Simulation summary

[GFN1-xTB (tight binding)] GaAs (gallium arsenide), under biaxial strain of +2% in the (001) plane (remark: without LO-TO splitting): top zone-centre optical mode = 207 cm^-1 [lab value: unstrained GaAs (F-43m): highest zone-centre phonon 269.1 cm⁻¹ (polycrystal, 295 K, micro-Raman)]